Simulation summary

DFT-PBEsol run on AlGaInAs3 (Imm2, no. 44) finished: bulk modulus = 65 GPa
DFT-PBEsol run on zinc telluride (ZnTe), at a pressure of 0.5 GPa finished: bulk modulus = 54 GPa [lab value: ZnTe (cubic ZnS type, F-43m) at ambient pressure: bulk modulus 51 GPa (mean cation polyhedral modulus, equals crystal's by symmetry)]
DFT-PBEsol run on Co6WNb (P-6m2, no. 187) finished: bulk modulus = 289 GPa
DFT-PBEsol run on HfTiCN (P3m1, no. 156) finished: bulk modulus = 258 GPa
DFT-PBEsol run on ordered Cd0.5Zn0.5O (P-4m2, no. 115) finished: bulk modulus = 123 GPa
DFT-PBEsol run on GaBP2 (R3m, no. 160), shear strain of +3.6% between the [0001] and [1-100] directions finished: bulk modulus = 111 GPa
DFT-PBEsol run on rock-salt niobium(IV) carbide (Fm-3m, no. 225), at a pressure of 4 GPa finished: bulk modulus = 339 GPa [lab value: NbC (Fm-3m) at ambient pressure: bulk modulus 296 GPa]
DFT-PBEsol run on YRbTe2 (R-3m, no. 166) finished: bulk modulus = 30 GPa
PET-OMat-S (machine-learned potential) run on Al2NP (Pmc21, no. 26) finished: bulk modulus = 120 GPa
DFT-PBEsol run on W2Ta (I4/mmm, no. 139) finished: bulk modulus = 285 GPa
DFT-PBEsol run on ordered GaP0.5As0.5 (R-3m, no. 166) finished: bulk modulus = 90 GPa
DFT-PBEsol run on L10 ZnPt finished: bulk modulus = 204 GPa
DFT-PBE run on TaMo (Pm-3m) finished: bulk modulus = 230 GPa
SevenNet-0 (machine-learned potential) run on K2O6BrCl (R3m) finished: bulk modulus = 13 GPa
DFT-PBEsol run on ordered Sc0.5Al0.5N (R3m, no. 160) finished: bulk modulus = 166 GPa
PET-OMat-S (machine-learned potential) run on HfNb2CN2 (P-3m1) finished: bulk modulus = 233 GPa
DFT-PBEsol run on caesium bromide (CsBr) (Pm-3m, no. 221), constrained to the CsCl lattice finished: bulk modulus = 29 GPa [lab value: unstrained CsBr (CsCl structure, Pm-3m): bulk modulus 15.9 GPa (298 K, adiabatic)]
DFT-PBEsol run on ordered Zn0.5Cd0.5Te (P-4m2, no. 115) finished: bulk modulus = 46 GPa
DFT-PBEsol run on AlBP2 (R3m, no. 160) finished: bulk modulus = 108 GPa
PET-OMAD-S (machine-learned potential) run on Bi2LuO4Br (P4/mmm, no. 123) finished: bulk modulus = 80 GPa
DFT-PBEsol run on BeHf (Cmmm, no. 65) finished: bulk modulus = 129 GPa
DFT-PBEsol run on ordered ZnS0.5Te0.5 (P-4m2, no. 115) finished: bulk modulus = 62 GPa
DFT (LDA) run on titanium dihydride (TiH2) (I4/mmm, no. 139), constrained to the HfH2 lattice finished: bulk modulus = 64 GPa [lab value: TiH2 (I4/mmm): bulk modulus 142 GPa (powder, synchrotron X-ray diffraction to 90 GPa)]
DFT-PBEsol run on AlBN2 (R3m, no. 160) finished: bulk modulus = 253 GPa
PET-OMAD-S (machine-learned potential) run on SrCuP (P63/mmc) finished: bulk modulus = 68 GPa
PET-OMAD-S (machine-learned potential) run on half-Heusler zirconium nickel stannide finished: bulk modulus = 125 GPa
DFT-PBEsol run on Pd3Mo (I4/mmm, no. 139) finished: bulk modulus = 244 GPa
DFT-PBEsol run on TlCu2S2 (I4/mmm, no. 139) finished: bulk modulus = 51 GPa
DFT (LDA) run on rock-salt calcium sulphide (Fm-3m, no. 225) finished: bulk modulus = 68 GPa [lab value: bulk modulus 64 GPa (high-pressure equation of state)]
DFT-PBEsol run on V3HfN4 (P4/mmm, no. 123) finished: bulk modulus = 296 GPa
DFT-PBEsol run on GaBAs2 (P-4m2) finished: bulk modulus = 97 GPa
DFT-PBEsol run on B1 zinc(II) oxide finished: bulk modulus = 187 GPa [lab value: bulk modulus 191 GPa (powder, 300 K, X-ray P-V-T Birch-Murnaghan fit)]